Calculated properties

AuSbI2Br2 in C2, no. 5 / r2SCAN / volume 40.0 Å³/atom
Ac3Ir in R3m, no. 160 / r2SCAN / volume 40.7 Å³/atom
GeI2 (germanium diiodide) in Pnma, no. 62 / r2SCAN+D4 / volume 38.0 Å³/atom; vs measured: GeI2 (P-6m2): volume 32.94 Å³/atom (diffraction)
CaMg4Pb2Ge in Amm2, no. 38 / r2SCAN / volume 27.2 Å³/atom
Li2NiSn2 in I4/mmm, no. 139 / r2SCAN / volume 16.8 Å³/atom
NaPa3O8 in C2/m / optB86b-vdW / volume 13.1 Å³/atom
SbIO2F4 in C2, no. 5 / r2SCAN+D4 / volume 15.9 Å³/atom
CsLaCdTe3 in Cmcm, no. 63 / r2SCAN / volume 41.0 Å³/atom; vs measured: volume 39.28 Å³/atom (293 K, diffraction)
Li3Pt3H4 in P2/m, no. 10 / r2SCAN / volume 9.3 Å³/atom
LiPt3BeZn in P3m1 / r2SCAN / volume 12.6 Å³/atom
PdZn2 in Pnma, no. 62 / LDA / volume 13.3 Å³/atom
Li4FeN2 (lithium nitridoferrate(II)) in C2/m, no. 12 / r2SCAN / volume 10.3 Å³/atom